DFT results

trigonal Lu3As2Bi in P-3m1 / rMS-RPBEl / N(E) within ~0.2 eV of E_F 0.239 states/eV per atom
tetragonal AlNb4 in I4/m, keeping the AlW4 lattice / optB86b-vdW / N(E) within ~0.2 eV of E_F 1.001 states/eV per atom
Pt3Ni2Au in P4/mmm / GGA-PBEsol / N(E) within ~0.2 eV of E_F 1.269 states/eV per atom / spin polarisation in the vicinity of the Fermi level -40.39 % / polycrystalline shear modulus in the Voigt-Reuss-Hill approximation 75.51 GPa / polycrystalline Young's modulus (Hill) 205.1 GPa / elastic tensor component C11 379.7 GPa / elastic tensor component C12 160.0 GPa
orthorhombic TaAl2 in Pmmn / HSE06 / N(E) within ~0.2 eV of E_F 0.405 states/eV per atom
tetragonal MoPt2Zn in P4/mmm / vdW-DF-cx / N(E) within ~0.2 eV of E_F 0.561 states/eV per atom / ⟨v_F⟩ 4.577 10⁵ m/s
cubic manganese aluminum in Pm-3m, +2% (111) biaxial strain / HSE06 / N(E) within ~0.2 eV of E_F 0.317 states/eV per atom / spin polarisation in the vicinity of the Fermi level -57.78 % / largest atomic spin magnetic moment 3.939 μ_B / strain energy 9.984 meV/atom / mean in-plane normal stress in the tension-positive convention 5.149 GPa [measured: unstrained MnAl (τ, P4/mmm): ordered moment = 1.94 μB (for Mn)]
tetragonal MgZn8 in I4/mmm / HSE06 / N(E) within ~0.2 eV of E_F 0.276 states/eV per atom
orthorhombic iron monoaluminide in Imma, +3% biaxial (001) strain at constant perpendicular cell length / r²SCAN / N(E) within ~0.2 eV of E_F 0.573 states/eV per atom / ⟨v_F⟩ 3.838 10⁵ m/s / spin polarisation in the vicinity of the Fermi level -58.34 % / largest atomic spin magnetic moment 2.540 μ_B / strain energy 22.31 meV/atom / mean in-plane normal stress in the tension-positive convention 8.645 GPa [measured: unstrained FeAl (Pm-3m): ordered moment = 0 μB (for Fe)]